Formula, Space group, System, Method, Remark, Result, measured
PuPS4, P-1, -, r²SCAN+rVV10, the magnetic order is undecided, highest magnetic moment on any atom 4.74 μB; net magnetization 0.40 T; magnetic energy difference ΔE = E_other − E_FM (lowest-energy other order) 0.0 meV per magnetic atom, -
TaNi3, Pmmn, -, "RPA on RPBE's orbitals, for r²SCAN's lowest face", -, RPA surface energy 2.63 J/m^2, -
Na2O, Fm-3m, no spin, r2SCAN meta-GGA, -, volume per atom 14 Å³ per atom, Na2O (Fm-3m): volume 14.25 Å³/atom (diffraction)
Sc₂SiSe, #141, -, r²SCAN+rVV10, -, ΔH_f -1.3 eV per atom, -
V₂ReOs, #225, -, r2SCAN meta-GGA, -, magnetic moment 0.1 μ_B/atom, -
Sc₆WO₁₂, #148, -, HSE06 hybrid DFT, -, ε_s 30, -
Zr₂ZnN, #194, "neutral vacancy on the N sublattice, N-rich conditions", r2SCAN meta-GGA, -, ΔE_f 4.6 eV, -
Ti₈ON₃, #166, spin polarisation off, r2SCAN meta-GGA, -, crystallographic density D_x 4.92 g/cm³; atomisation energy per atom 6.03 eV per atom; density of states at the Fermi energy 0.766 per eV per atom, -
ScMoO4, P-1, -, DD-r²SCANH with spin-orbit coupling, -, minimum direct energy gap less the fundamental gap with the dielectric-dependent hybrid DD-r²SCANH 0.01 eV, -
K3V3O8, P-3m1, (0001) surface, "HSE06, as a correction to r²SCAN+rVV10", the crystal distorts in a learned potential, IP (HSE06) 5.26 eV; hybrid-functional (HSE06) electron affinity at the most stable facet 2.52 eV, -
SiF4, I-43m, (310) surface, r²SCAN+rVV10, -, specific surface energy 0.1 J/m^2, -
La₃₁Pb, #221, -, r2SCAN meta-GGA, -, crystallographic density D_x 6.45 g/cm³; atomisation energy per atom 3.94 eV per atom; density of states at the Fermi energy 1.64 per eV per atom, -
Ag₂₄CuSb₇O₃₂, #1, -, r2SCAN meta-GGA, -, ΔH_f -0.7 eV per atom, -
Hf2PdAl3, P63/mmc, (10-10) surface, r2SCAN meta-GGA, -, specific surface energy 1.9 J/m^2, -
niningerite (magnesium sulfide), -, Sb-on-S substitution, "the study of a defect (r²SCAN, along one configuration coordinate)", -, full width at half-maximum (FWHM) of the defect-related PL band at 300 K 0.45 eV; HR factor of the defect 14.2, -
ScMgCo₄B₄, #123, -, r2SCAN meta-GGA, -, volume per atom 10 Å³ per atom, -
TiWB, #69, -, r2SCAN meta-GGA, -, crystallographic density D_x 10.99 g/cm³; decomposition energy ΔE_d (compound minus competing phases) 80 meV/atom; atomisation energy per atom 6.82 eV per atom; density of states at the Fermi energy 0.60 per eV per atom, -
Bi₇MoSb₂₄S₄₈, #8, -, r²SCAN+rVV10, the magnetic order is undecided, magnetic moment 0.0 μ_B/atom, -
Sc₃Ga₅O₁₂, #230, -, r2SCAN meta-GGA, -, ΔH_f -2.7 eV per atom, -
Hf₅Ge₂Si₂, #62, -, r2SCAN meta-GGA, -, ΔH_f -0.8 eV per atom, -
half-Heusler LiMgBi, -, -, r²SCAN+rVV10, -, crystallographic density D_x 5.19 g/cm³; decomposition energy ΔE_d (compound minus competing phases) -79 meV/atom; atomisation energy per atom 2.52 eV per atom, -
FeCo₄Al, #12, "neutral vacancy on the Co sublattice, Co-rich conditions", r2SCAN meta-GGA, -, ΔE_f 1.6 eV, -
La₄S₂Cl₃, #164, -, r²SCAN+rVV10, -, ΔH_f -2.4 eV per atom, -
CuAl₅S₈ thiospinel, -, (100) face, r2SCAN meta-GGA, -, specific surface energy 0.4 J/m^2, -